First-principles data

With SevenNet-0 (machine-learned potential), we obtain for Rb2LiIrO6 (Fm-3m) a bulk modulus of 55 GPa.
With HSE06, we obtain for monoclinic InAlB<sub>2</sub>N<sub>4</sub> (Pm) (-2.25% strain along [001], no Poisson relaxation) a calculated E<sub>g</sub> of 3.74 eV.
Calculations on CoCu5 (P4/mmm) (+1.5% uniaxial strain along [001]) with r2SCAN yield an a-axis length of 2.476 Å, a cell parameter along the c axis of 11.18 Å, a calculated density of 9.130 g/cc, an average nearest-neighbour interatomic distance of 2.476 Å, a smallest first-neighbour distance of cobalt of 2.476 Å and a longest Co bond length in the first coordination shell of 2.563 Å.
Calculations on trigonal In<sub>3</sub>AlAs<sub>4</sub> (P3m1) with PET-OMAD-S (machine-learned potential) yield a mean atomic volume of 26.9 Å^3/atom.
Calculations on orthorhombic YZn<sub>3</sub>Ni<sub>2</sub> (Cmmm) with HSE06 (remark: without LO-TO splitting) yield an ω<sub>max</sub>(Γ) of 264 cm⁻¹.
Calculations on hexagonal Sc<sub>2</sub>O<sub>3</sub> (P6<sub>3</sub>/mmc) with PBEsol yield a softest optical mode frequency at q = 0 (negative if unstable) of 90.43 cm⁻¹.
Calculations on hexagonal WSSe (P-6m2) ([1-100]–[0001] shear strain: +3.6%) with DD-r²SCANH yield a calculated E<sub>g</sub> of 1.41 eV. Experimentally, WSSe (P3m1) has an optical gap of 1.9 eV (film, 1 layer, 0 K, photoluminescence).
With PET-MAD-S 1.6 (machine-learned potential), we obtain for rhombohedral SrHg<sub>2</sub>As<sub>2</sub> (R-3m) (remark: without LO-TO splitting) an ω<sub>max</sub>(Γ) of 158 cm⁻¹.
With LC-ωPBE, we obtain for tetragonal Ga<sub>4</sub>PAs<sub>2</sub>Sb (I-4) (uniaxial strain ε = -1% along [110]) (remark: without LO-TO splitting) an ω<sub>max</sub>(Γ) of 383 cm⁻¹.
Calculations on orthorhombic InAl<sub>3</sub>P<sub>3</sub>As (Pmm2) (+0.75% (001) biaxial strain) with r2SCAN yield an ε<sub>s</sub> of 10.4.
With r2SCAN, we obtain for cubic Y<sub>3</sub>InN (Pm-3m) a ΔE<sub>f</sub> of -1.20 eV per atom.
Calculations on tetragonal K<sub>2</sub>SbO<sub>3</sub>F (I4mm) with r²SCAN+D3(BJ) yield a relative permittivity ε<sub>r</sub> (electronic contribution, averaged over directions) of 2.996, a mean long-wavelength refractive index of 1.731 and a refractive index difference n<sub>e</sub> − n<sub>o</sub> of -0.137.
With PBEsol+D3(BJ), we obtain for cubic Rb<sub>2</sub>AgAlBr<sub>6</sub> (Fm-3m) (with the lattice vectors of Rb<sub>2</sub>AgAlCl<sub>6</sub>) a calculated E<sub>g</sub>^dir of 1.121 eV.
With LDA, we obtain for SO2 (Aea2) (remark: without LO-TO splitting) an ω<sub>max</sub>(Γ) of 1229 cm⁻¹. Experiment gives SO2 (Aea2) a highest zone-centre phonon of 1322 cm⁻¹ (infrared absorption).
Calculations on RbNa4CuO2Se (P4/mmm) with MACE-MPA-0 (machine-learned potential) yield a bulk modulus of 36 GPa.
With PET-OMAD-S (machine-learned potential), we obtain for tetragonal RbAg<sub>3</sub>Mg<sub>4</sub>Sb<sub>4</sub> (I4mm) (remark: doubtful: the cell and its end members may not have kept one structure) an alloy formation enthalpy from the P4/nmm parent compounds RbMgSb and AgMgSb of 90.33 meV/atom.
With PET-OMAD-S (machine-learned potential), we obtain for orthorhombic Ga<sub>2</sub>AlP<sub>2</sub>As (Imm2) a mean atomic volume of 21.0 Å^3/atom.
Calculations on Cs4TlF5 (I4) with HSE06 yield a calculated E<sub>g</sub> of 5.89 eV.
With PBEsol, we obtain for triclinic Na<sub>2</sub>AlGaS<sub>3</sub>Te (P1) an effective mass of electrons of 0.26 m₀.
With LAK, we obtain for monoclinic KHI<sub>2</sub> (C2/c) (remark: doubtful: it includes the strain energy of another functional's geometry) a ΔE<sub>f</sub> of -0.93 eV per atom.
With SG4, we obtain for orthorhombic SrNiSi<sub>3</sub> (Fmm2) a mean atomic volume of 16.6 Å^3/atom.
Calculations on NaRuF6 (R-3) with HISS (remark: doubtful: it relaxed to a cell whose proportions differ from the given one's by over 8%) yield a reciprocal of the direction-averaged inverse hole effective mass of 5.253 m₀, a Voigt–Reuss–Hill shear modulus of 6.09 GPa, an E<sub>Hill</sub> of 12.49 GPa, an elastic modulus C<sub>11</sub> of 11.83 GPa, an elastic modulus C<sub>12</sub> of -4.37 GPa and an elastic modulus C<sub>13</sub> of 3.63 GPa.
Calculations on PtAuAgIn (P42/mmc) with PBEsol yield a bulk modulus of 158 GPa.
Calculations on orthorhombic Ti2PtRuSi2 (Pmn2_1) with PBEsol yield a softest optical mode frequency at q = 0 (negative if unstable) of 94.68 cm⁻¹.
Calculations on trigonal Mg<sub>2</sub>STe (P3m1) (P = 4 GPa) with GAM yield a calculated E<sub>g</sub> of 1.72 eV.
Calculations on trigonal MgHgTe<sub>2</sub> (P3m1) (P = 3 GPa) with PBEsol yield a mean atomic volume of 31.8 Å^3/atom.
Calculations on CaLaFe2C2 (Imma) with HSE06 yield a bulk modulus of 83 GPa.
With PBEsol, we obtain for tetragonal Cd<sub>2</sub>SnSiAs<sub>4</sub> (I-4) a softest optical mode frequency at q = 0 (negative if unstable) of 42.03 cm⁻¹.
Calculations on tetragonal Ta<sub>3</sub>Mo<sub>5</sub> (P4/mmm) with mBEEF yield a ΔE<sub>f</sub> of -0.19 eV per atom.
With LDA, we obtain for cubic Co<sub>7</sub>In (Fm-3m) a ΔE<sub>f</sub> of 0.19 eV per atom.
Calculations on monoclinic MgWO<sub>4</sub> with r2SCAN yield a smallest first-neighbour distance of oxygen of 1.790 Å and a longest O bond length in the first coordination shell of 2.139 Å.
With OFR2, we obtain for hexagonal Mo<sub>4</sub>GeC<sub>2</sub>Sb (P-6m2) (with the lattice vectors of Nb<sub>4</sub>GeC<sub>2</sub>Sb) a density of states within about 0.2 eV of the Fermi energy of 0.655 states/eV per atom.